{"formula": "CdSiCS", "sg": "P3m1", "xc": "DFT-PBE", "mean atomic volume [Å^3/atom]": 16.0}
{"formula": "HgB2TiO6", "sg": "R-3", "case": "+1.5% biaxial strain in the (0001) plane", "xc": "DFT-PBEsol", "mean atomic volume [Å^3/atom]": 10.5}
{"formula": "MgLa₆Ga", "sg": "P4/mmm", "xc": "DFT-PBEsol", "mean atomic volume [Å^3/atom]": 29.9}
{"formula": "CoPd₃Ni₂Si₃", "sg": "P3m1", "xc": "DFT (LDA)", "remark": "doubtful: it includes the strain energy of another functional's geometry", "formation energy from the elements [eV atom⁻¹]": -0.27}
{"formula": "WFeCu₂Sb₂", "sg": "P4mm", "case": "+3% uniaxial deformation along [110]", "xc": "DFT-PBEsol", "magnetic moment [μB per atom]": 0.00}
{"formula": "ZrTi₂GeO₈", "sg": "P2", "case": "+3% uniaxial deformation along [010]", "xc": "DFT-PBE", "strain energy per atom [meV atom⁻¹]": 5.073, "uniaxial stress σ (positive in tension) [GPa]": 4.542}
{"formula": "K₂TaNbO₆", "sg": "R3m", "case": "-0.75% (0001) biaxial strain", "xc": "rev-vdW-DF2", "remark": "doubtful", "directional harmonic mean hole mass ⟨1/m_h*⟩⁻¹ [m_e]": 1.522}
{"formula": "β-SnSe", "sg": "Cmcm", "case": "+1.6% biaxial strain in the (010) plane, other dimensions held", "xc": "rev-vdW-DF2", "remark": "without LO-TO splitting", "highest-frequency Γ mode without LO–TO splitting [cm-1]": 162}
{"formula": "MgLiSn", "sg": "F-43m", "case": "+3% uniaxial deformation along [111]", "xc": "DFT-PBEsol", "mean atomic volume [Å^3/atom]": 21.6}
{"formula": "MgZnSeTe", "sg": "P3m1", "xc": "GW (G0W0@PBE)", "calculated energy band gap [eV]": 2.70}
{"formula": "potassium metaniobate", "sg": "Pm-3m", "xc": "MACE-MPA-0 (machine-learned potential)", "energy per atom referenced to the P4mm structure [meV atom⁻¹]": 10.93}
{"formula": "iron monoxide", "sg": "R-3m", "xc": "DFT-PBEsol", "near-Fermi-level density of states (DOS, window half-width ≈ 0.4 eV) [states/eV per atom]": 0.619, "largest local spin magnetic moment μ_spin [Bohr magnetons]": 3.230, "experiment": "FeO (Fm-3m): ordered moment = 4.03 μB (for Fe, for the composition Fe₀.₉₉O, at 8 K, by neutron diffraction, on a powder)"}
{"formula": "titanium", "sg": "Im-3m", "xc": "DFT (LDA)", "near-Fermi-level density of states (DOS, window half-width ≈ 0.2 eV) [states/eV per atom]": 2.297, "⟨v_F⟩ [10⁵ m/s]": 2.985}
{"formula": "InAlN₂", "sg": "R3m", "case": "-0.8% uniaxial deformation along [0001]", "xc": "revTPSS", "mean atomic volume [Å^3/atom]": 13.0}
{"formula": "ZnSe", "sg": "I-4m2", "case": "on the lattice of MnSe", "xc": "PBE+U", "elastic constant C44 [GPa]": 26.96, "Voigt-Reuss-Hill Poisson ratio ν_VRH": 0.163, "polycrystalline longitudinal sound velocity [km s⁻¹]": 3.574, "aggregate shear-wave velocity V_S [km s⁻¹]": 2.267, "Debye temperature from elastic wave velocities [K]": 247.4, "experiment": "unstrained ZnSe (F-43m): Poisson's ratio = 0.28 (polycrystal, CVD), longitudinal speed of sound = 4.27 km/s (298 K), transverse speed of sound = 2.46 km/s, Debye temperature = 278.5 K (from elastic constants, ultrasonic elastic constants at low temperature)"}
{"formula": "zinc-blende GaN", "sg": "F-43m", "xc": "DFT-PBE", "relative permittivity ε_r (electronic contribution, averaged over directions)": 6.123, "static refractive index n(0) averaged over directions": 2.474, "optical anisotropy Δn (n_e − n_o)": 0.000, "experiment": "electronic permittivity = 5.35 (zinc blende, single crystal, 300 K), refractive index = 2.3 (zincblende, at 1550 nm)"}
{"formula": "Hf₂TiVN₄", "sg": "P2/m", "case": "-1.6% (001) biaxial strain", "xc": "MACE-MPA-0 (machine-learned potential)", "strain energy per atom [meV atom⁻¹]": 6.673, "mean in-plane stress σ_∥ (positive = tensile) [GPa]": -6.489}
{"formula": "ZrSi₂O₆", "sg": "C2/c", "xc": "DFT-PBE", "mean distance d_avg of the 6 nearest atoms from the Zr site [Å]": 2.128}
{"formula": "In₃GaSe₃S", "sg": "P3m1", "case": "[1-100], [0001] shear strain component = +6.75%", "xc": "r2SCAN+D3(BJ)", "average nearest-neighbour interatomic distance [Å]": 2.566, "shortest center-to-vertex distance in the In coordination polyhedron [Å]": 2.531, "longest center-to-vertex distance in the In coordination polyhedron [Å]": 2.781}
{"formula": "Ta₅Nb", "sg": "Pmm2", "xc": "PET-OMAD-S (machine-learned potential)", "remark": "without LO-TO splitting", "highest-frequency Γ mode without LO–TO splitting [cm-1]": 185}
{"formula": "MnCoNi₄Al₄", "sg": "P4mm", "case": "+1% (001) biaxial strain", "xc": "DFT-PBE", "magnetic moment [μB per atom]": 0.45}
{"formula": "rock-salt LaP", "sg": "Fm-3m", "xc": "DFT-PBE", "remark": "doubtful", "near-Fermi-level density of states (DOS, window half-width ≈ 0.2 eV) [states/eV per atom]": 0.083}
{"formula": "antimonic oxide", "sg": "P2₁/c", "xc": "B3LYP", "calculated lowest direct band-gap energy E_dir [eV]": 2.093}
{"formula": "Ba2BiTaO6", "sg": "Pmm2", "case": "+4.5% biaxial strain in the (100) plane", "xc": "DFT-PBE", "lowest ω_opt(Γ) (< 0 if imaginary) [cm-1]": -86.19, "relative permittivity ε_r (electronic contribution, averaged over directions)": 4.387, "static refractive index n(0) averaged over directions": 2.094}